We ran r2SCAN meta-GGA on CaLa2RuO6 [P21/c] and found that its max. atomic spin moment ms is 1.308 μ_B.
We ran DFT (PBEsol) on Al4 Ni1 Rh5(110) [P4/mmm, No. 123] (4.2 Å film) and found that its max. atomic spin moment ms is 0.447 μ_B.
When a neutral H vacancy (next to 1 S) in Cs2H2SSe [P1] (36-atom cell) is calculated with r2SCAN meta-GGA (remark: doubtful: differences from other cells or methods may come from unequal k-meshes, smearings or other settings), the max. atomic spin moment ms is 0.844 μ_B.
When Cr1 In2 O6 Sc1 [R3, No. 146] is calculated with DFT-LDA, the max. atomic spin moment ms is 2.969 μ_B.
We ran DFT-LDA on CrSbS3 [Pnma] and found that its max. atomic spin moment ms is 3.228 μ_B. In the lab, it shows an ordered moment of 2.37 μB (for Cr, neutron powder diffraction).
When Eu1 Hf1 S3(100) [Pnma, No. 62] (14.1 Å film) is calculated with HISS, the max. atomic spin moment ms is 6.921 μ_B.
When a free-standing 2D crystal of F8 Mg1 Ni3 [R-3m, No. 166] (2 layers) is calculated with HSE06 hybrid DFT, the max. atomic spin moment ms is 1.725 μ_B.
We ran PBEsol+U on Cr1 F6 Fe1 Tl2 [I4/mmm, No. 139] and found that its max. atomic spin moment ms is 3.746 μ_B.
We ran HSE12s on the (110) surface of Ir4CoAl5 [P4/mmm] (6.3 Å film) (remark: doubtful) and found that its max. atomic spin moment ms is 1.861 μ_B.
We ran WC+U on potassium chromium disulfide(10-10) [P-3m1, No. 164] (12.4 Å film) and found that its max. atomic spin moment ms is 2.972 μ_B.
When copper on the chromium site (Cu_Cr) in Cr1 O2 Sn1 [P6_3/mmc, No. 194] (1 in 8) is calculated with r2SCAN meta-GGA, the max. atomic spin moment ms is 2.628 μ_B.
When a free-standing 2D crystal of CoC4N2H8O4 [C2/m, No. 12] (1 layer) is calculated with r²SCAN+rVV10, the max. atomic spin moment ms is 2.644 μ_B.
When a neutral nitrogen vacancy (V_N) (2-fold site) in Ba1 Cl1 N3 [P2_1/m, No. 11] (30-atom cell) is calculated with B1WC (remark: doubtful: the result may have an error that comes from the set-up or the analysis), the max. atomic spin moment ms is 0.258 μ_B.
When Cl6 Cs2 Fe1 Li1(110) [Fm-3m, No. 225] (14.1 Å film) is calculated with MS-PBEl (remark: not the ground state), the max. atomic spin moment ms is 4.006 μ_B.
When Mo substituting for Nb in LiSc2NbO6 [R3] (1 in 4) is calculated with HISS (remark: doubtful: differences from other cells or methods may come from unequal k-meshes, smearings or other settings), the max. atomic spin moment ms is 0.568 μ_B.
We ran r2SCAN meta-GGA on KGdTe4 [P4/nbm] and found that its max. atomic spin moment ms is 7.095 μ_B.
We ran r²SCAN+D3(BJ) on La2 O6 V1 Zn1 [R-3, No. 148] and found that its max. atomic spin moment ms is 0.828 μ_B.
We ran r2SCAN meta-GGA on Fe2TiO5 [C2/c] and found that its max. atomic spin moment ms is 3.839 μ_B.
When S substituting for Cl in YOCl [R-3m] (1 in 8) is calculated with r²SCAN+D3(BJ)-ATM (remark: doubtful: differences from other cells or methods may come from unequal k-meshes, smearings or other settings), the max. atomic spin moment ms is 0.716 μ_B.
When Ba2CuSi2O7 [C2/c] is calculated with PBEsol+U, the max. atomic spin moment ms is 0.685 μ_B.
We ran r2SCAN meta-GGA on a neutral Ti vacancy in Ti2FeRh5B2 [P4/mbm] (40-atom cell) and found that its max. atomic spin moment ms is 3.452 μ_B.
When MnSb2S4 [P-1] is calculated with rVV10 (remark: not the ground state), the max. atomic spin moment ms is 4.289 μ_B.
We ran DFT (PBEsol) on beta1-potassium hexafluorouranate(IV) and found that its max. atomic spin moment ms is 1.671 μ_B.
We ran vdW-DF-C09 on Co3 Mg1 Mn1 O8 [C2, No. 5] and found that its max. atomic spin moment ms is 2.562 μ_B.